Calculated properties

Al3GaN4 (space group P-4m2) | optB88-vdW | computed Eg: 3.44 eV; vs observed: Al0.75Ga0.25N (alloy, wurtzite, P63mc): band gap 5.25 eV (film, 300 K, deep-UV photoluminescence)
CsBr (space group Pm-3m), fixed CsCl cell | revPBE | computed Eg: 4.79 eV; vs observed: unstrained CsBr (CsCl type, Pm-3m): band gap 7.3 eV (mostly low-temperature values)
fluorite-type BaCl2 | r²SCAN | computed Eg: 6.10 eV
Ba2Si (space group Pnma) | SCAN | computed Eg: 0.00 eV